Formula, Symmetry, Case, Functional, Computed bandgap [eV], experimental value
hcp Ag, P63/mmc, +1% uniaxial strain along [1-100], SCC-DFTB (tight binding), 0.00, "unstrained Ag (Fm-3m): band gap = 0 eV (a metal, no gap)"
hcp Hf, P6_3/mmc, -, WC+SOC, 0.00, "band gap = 0 eV (hcp, a metal, no gap)"
Mg2Si, Fm-3m, -1.6% biaxial strain in the (001) plane, DFT (LDA), 0.00, "unstrained Mg2Si (antifluorite, Fm-3m): band gap = 0.77 eV (0 K, indirect)"
Ti2AlC MAX phase, P6_3/mmc, "+1.5% biaxial strain in (0001), no Poisson relaxation", DFT-PBEsol, 0.00, "unstrained Ti2AlC (MAX phase, P63/mmc): band gap = 0 eV (a metal, no gap)"
SrCaCd4P4, C2/m, -, HSE06@PBE, 1.58, -
δ-TiH2, Fm-3m, -, DFT-PBE, 0.00, "band gap = 0 eV (metallic, no gap)"
ordered AlAs0.5Sb0.5, P-4m2, -, GW (G0W0 from PBEsol), 1.25, -
CdAs2, I4_122, -, r2SCAN+rVV10, 0.65, band gap = 1.0 eV (tetragonal)
rock-salt KF, -, external pressure of 3 GPa, GW (G0W0 from PBE), 10.25, "KF (NaCl structure, Fm-3m) at ambient pressure: band gap = 11.0 eV (approximate value)"
ZnO, F-43m, "+2% biaxial strain in (001), no Poisson relaxation", DFT-PBE, 0.63, "unstrained ZnO (zinc blende, F-43m): band gap = 3.27 eV"
SrC2, I4/mmm, with the lattice vectors of CaC2, HSE06@PBE, 2.26, -
rock-salt LiF, -, -, GW (G0W0 from LDA), 13.99, band gap = 14.0 eV